Calculated properties

Compound, Symmetry, System, Theory, Remark, Result, lab value
Mg4Pt2InAl, P-6m2, "(11-20) surface, 11.2 Å film", HSEsol, -, calculated band gap 0.00 eV, -
Ag₁₂Au₃In, Im3̄m, -, r2SCAN, -, volume 17.6 Å³/atom, -
AlAs₄In₄P, I4̄m2, "Si replacing As (Si_As) (next to 2 Al and 2 In), site fraction 1/12", LDA, doubtful: it includes the strain energy of another functional's geometry, substitution energy 1.74 eV, -
LaAg3Al, I4mm, -, PBEsol, -, elastic constant C33 104.9 GPa; elastic constant C44 27.98 GPa; Poisson's ratio (Hill average) 0.425, -
Sc3RhCu2, -, "(10-10) film, about 8 Å thick ({211} on the underlying cubic axes)", HISS+SOC, -, work function 3.42 eV, -
LiMo₃O₈Y, P3m1, "neutral O vacancy (V_O) (next to 1 Li), relative to the pure elements, supercell of 26 atoms", PBEsol, -, formation energy 5.59 eV, -
MgMoN₂, P6₃/mmc, "Sb replacing Mg (Sb_Mg), site fraction 1/8", r2SCAN+rVV10, doubtful: it includes the strain energy of another functional's geometry, substitution energy 7.78 eV, -
AlCu₃Pt, R3m, "neutral Pt-on-Al antisite (Pt_Al), relative to the pure elements, supercell of 35 atoms", r2SCAN+SOC, doubtful: it includes the strain energy of another functional's geometry, formation energy -1.58 eV, -
O₂Ti, Pnma, -, HSEsol, -, calculated band gap 4.67 eV, "O2Ti (anatase, I41/amd): band gap 3.2 eV"
Ti3GeN2, P63/mmc, "C substituting for N, 1 in 16", HSE12s, -, density of states within about 0.4 eV of the Fermi level 0.362 states/eV per atom, -
Mg₂O₆ScW, R3, "Li replacing Mg (Li_Mg) (site 2 of 2), site fraction 1/8", HSE06, doubtful: it includes the strain energy of another functional's geometry, substitution energy -0.59 eV, -
Ir, R3̄m, -, HISS, -, density of states within about 0.2 eV of the Fermi level 0.713 states/eV per atom; mean Fermi velocity 7.213 10⁵ m/s, -